BEEF-vdW predicts that pyrite-type PtSb2 in Pa-3 has a bulk modulus of 91 GPa.
B3LYP gives zinc-blende copper(I) iodide an elastic constant C33 of 42.3 GPa, an elastic constant C44 of 19.7 GPa and an elastic constant C66 of 19.7 GPa. As measured, CuI (F-43m) has a C44 of 18.2 GPa (sphalerite).
CAM-B3LYP predicts that zinc-blende beryllium selenide (r2SCAN-optimized structure) has a theoretical least direct gap of 8.30 eV. Measurements on it find a smallest direct gap of 5.5 eV (zincblende, direct gap at zone centre).
evGW0 predicts that wurtz-kesterite Li2ZnSnSe4 (r2SCAN-optimized structure) has a theoretical least direct gap of 3.29 eV. Experimentally, it has a band gap of 2.0 eV (monoclinic).
r2SCAN+D3 predicts that cubic SrTiO3 in Pm-3m (remark: of the electrons alone, at long wavelengths) has a refractive index of 2.37 and a birefringence of 0.000. When it is measured, the refractive index is 2.409 (single crystal, at 589 nm). When SrTiO3 (phase not stated) is measured, the size of the birefringence is 0.0024 (single crystal, fully 18O-substituted, approximate low-temperature maximum, under 1.40 kV/cm along [110], rotating analyzer).
LAK predicts that beta-brass (CuZn) in Pm-3m has a lattice constant a of 2.978 Å. In the lab, it shows a = 2.956 Å (CsCl type (B2)).
revPBE+D3 gives Ni2Si (dinickel silicide) in Pnma a bulk modulus of 224 GPa. As measured, it has a bulk modulus of 147 GPa (orthorhombic Pbnm, x-ray diffraction).
r2SCANh gives Ca5(BO3)3F in Cm a theoretical least direct gap of 5.78 eV.
revPBE+D3 predicts that Ca3Al2Si3O12 garnet has a volume of 10.4 Å³/atom. In experiments on it, the volume is 10.40 Å³/atom (273 K, diffraction).
revPBE+D3 predicts that bixbyite-type thulium(III) sulfide has a formation energy of -2.18 eV/atom.
vdW-DF-cx gives Ba3InS4Cl in I4/mcm a lattice constant a of 8.266 Å and a lattice constant c of 14.356 Å. Measurements on it find a = 8.361, c = 14.381 Å (296 K, diffraction).
rVV10 gives KCl (potassium chloride) a bulk modulus of 21 GPa. Measurements on KCl (Fm-3m) find a bulk modulus of 17 GPa (sylvite, 298 K).
rev-vdW-DF2 predicts that cesium silver bismuth bromide double perovskite (remark: without LO-TO splitting) has a highest zone-center phonon of 173 cm-1. Experimentally, it has a highest zone-centre phonon of 175 cm⁻¹ (single crystal, Raman spectroscopy at 532 nm).
GGA-PBE gives UO2 in Fm-3m a lattice constant a of 5.419 Å. In experiments on UO2 (Fm-3m), a = 5.47 Å (298 K).
HSE gives La4Cu6MnS10 in P-1 (r2SCAN-optimized structure) a theoretical least direct gap of 2.49 eV.
SCAN predicts that InBr3 (indium(III) bromide) in C2/m has a formation energy of -0.97 eV/atom. In the lab, InBr3 (C2/m) shows a formation enthalpy of -97.2 kcal/mol, or -1.05 eV/atom (298 K).
GGA-PBEsol gives spinel zinc chromite an isotropic shear modulus of 60.4 GPa, an isotropic Young's modulus of 164 GPa, an isotropic Poisson's ratio of 0.360, an elastic constant C11 of 266 GPa, an elastic constant C12 of 161 GPa and an elastic constant C13 of 161 GPa.
B3LYP gives CdI2-type manganese(II) iodide (remark: it relaxed far from the starting structure) a theoretical band gap of 3.92 eV. Experimentally, MnI2 (P-3m1) has a band gap of 4.4 eV (film, 1 layer, scanning tunnelling microscopy and spectroscopy).
SCAN predicts that α-ZrSi in Pnma has a lattice constant a of 7.020 Å, a lattice constant b of 3.780 Å and a lattice constant c of 5.319 Å. In the lab, it shows a = 6.993, b = 3.784, c = 5.3 Å (powder, Debye-Scherrer XRD, on the paper's own axes).
LDA gives BaGa2Si2O8 in C2/c an electronic permittivity of 2.90.
LAK gives rock-salt strontium selenide in Fm-3m a TO phonon at Γ of 138 cm⁻¹. As measured, SrSe (Fm-3m) has a zone-centre TO phonon of 141 cm⁻¹.
BLYP gives Li2B4O7 (lithium tetraborate) in I4_1cd a lattice constant a of 9.614 Å and a lattice constant c of 11.169 Å. Experiment gives Li2B4O7 (I41cd) a = 9.479 Å.
BEEF-vdW predicts that O'3-NaNiO2 in C2/m has a magnetic moment of 0.25 μB/atom.
CAM-B3LYP gives scheelite-type BaMoO4 in I41/a (on the r2SCAN structure) a theoretical least direct gap of 8.79 eV. As measured, BaMoO4 (I41/a) has an optical gap of 4.43 eV (at an unstated temperature, by optical absorption, on a single crystal).
AM05 predicts that K2ZnSn2Se6 in P4/ncc has a volume of 31.1 Å³/atom. In experiments on K2ZnSn2Se6 (P4/ncc), the volume is 29.55 Å³/atom (293 K, diffraction).
B3LYP predicts that NaCl-type thorium monosulfide has a volume of 24.1 Å³/atom. Experimentally, ThS (Fm-3m) has a volume of 22.93 Å³/atom (diffraction).
vdW-DF3-opt2 gives Ba2GaSe4 in P21/c a theoretical band gap of 0.91 eV. In experiments on it, the band gap is 1.63 eV (UV/vis/NIR diffuse reflectance).
OFR2 gives Pd (palladium) a lattice constant a of 3.885 Å. Measurements on Pd (Fm-3m) find a = 3.89 Å (fcc).
r2SCAN+rVV10 gives YCu2 in Imma a volume of 17.4 Å³/atom. Experiment gives it a volume of 18.07 Å³/atom (diffraction).
revPBE+D3 predicts that Rb2AgVS4 in Fddd has a lattice constant a of 5.758 Å, a lattice constant b of 13.238 Å and a lattice constant c of 22.830 Å. In experiments on it, a = 5.82, b = 13.359, c = 23.184 Å (diffraction, on the paper's own axes).
LAK gives CsAg5Te3 in P4_2/mnm a volume of 30.5 Å³/atom. In experiments on it, the volume is 27.51 Å³/atom (diffraction).
LDA gives barringerite (diiron phosphide) a lattice constant a of 5.564 Å and a lattice constant c of 3.414 Å. Experiment gives it a = 5.87, c = 3.46 Å (C22 type).